Formula  Space group  Case  Theory  Remark  Magnetic moment per atom [μ_B/atom]  measured
CoIn4  Ccce, no. 68  on the lattice of CoSn4  r2SCAN  doubtful  0.2  -
Ni3Si  I4/mmm, no. 139  on the lattice of Ni3Ge  r2SCAN+rVV10  -  0.0  -
Co2NiGa  F-43m  -  r2SCAN-L  -  0.8  -
LaMnFeGe2  I-4m2, no. 119  on the lattice of LaMnFeSi2  r2SCAN  doubtful: a control may not isolate what it is meant to, or may not be quite as described  1.2  -
Mg3Sc4Rh  P4/mmm, no. 123  -  r2SCAN+rVV10  doubtful  0.0  -
CaCrF6  R-3, no. 148  -  MS-B86bl  -  0.2  -
ScCo2Al  Fm-3m, no. 225  on the lattice of ScCo2Sn  r2SCAN  -  0.0  -
Fe4SbAs  Imma  -  rev-vdW-DF2  -  1.3  -
MnPt  P4/mmm, no. 123  -  SCAN  -  0.0  -
CoCuAl2  P4/mmm  on the lattice of TiCuAl2  OFR2  -  0.2  -
MnCo2Pb3  Cmmm, no. 65  -  HSE06  -  1.3  -
Co2AlSi  Fm-3m, no. 225  +1.6% biaxial strain in the (110) plane, other dimensions held  PBEsol  -  0.3  -
Fe2AlB2  Cmmm, no. 65  -  r2SCAN+SOC  -  0.6  saturation moment per atom = 0.5 μB (orthorhombic AlFe2B2 type, powder, SQUID magnetometry)
GdYIr3Ga  R3m, no. 160  -  r2SCAN+SOC  -  1.2  -
TiCu2Pd  P4/mmm, no. 123  -  WC  -  0.3  -
Ce3Ni2O6  I4/mmm, no. 139  -  PBEsol  -  0.1  -
GdAgO2  R-3m, no. 166  -  HSE06  -  1.8  -
Cu2Ge3O8  C2/m, no. 12  -  revPBE0  not the ground state  0.2  -
NiZnSn2O6  R3  -  PBEsol  -  0.2  -
IrCoAl2  Fm-3m, no. 225  on the lattice of IrRhAl2  optB88-vdW  -  0.1  -
Li3RhO4  Cmmm, no. 65  +2% biaxial strain in the (010) plane, other dimensions held  PBEsol  -  0.0  -
Fe5Ga  C2/m, no. 12  +2.4% uniaxial strain along [010]  MN15-L  -  2.3  -
TaFe2Rh  I4/mmm  on the lattice of CrFe2Rh  r2SCAN  -  1.1  -
B35 FeGe  -  -  HSE06  -  1.4  FeGe (cubic B20, P213): saturation moment per atom = 0.5 μB
Fe2Mn3Ni  C2/m, no. 12  on the lattice of Fe2Pd3Ni  WC  -  2.6  -
hexagonal Gd2O3  P-3m1  -1.2% biaxial strain in the (10-10) plane  HISS  -  2.8  -
SrMn2Sb2  P-3m1  -  PBEsol+SOC  not the ground state  1.3  -
FeO2  P42nm  +1.6% uniaxial strain along [100]  PBE0  -  0.0  -
MnFe2Pt3  P4/mmm, no. 123  -  MS1  not the ground state  1.9  -
Cu2MnZrSe4  Fmm2, no. 42  -  PBEsol+SOC  -  0.0  -
MnFeIn2  P4/mmm, no. 123  -  MS-PBEl  -  1.5  -
MnSn2  Pnnm, no. 58  -  HSE06  not the ground state; doubtful: it relaxed to a cell whose proportions differ from the given one's by over 8%  1.3  -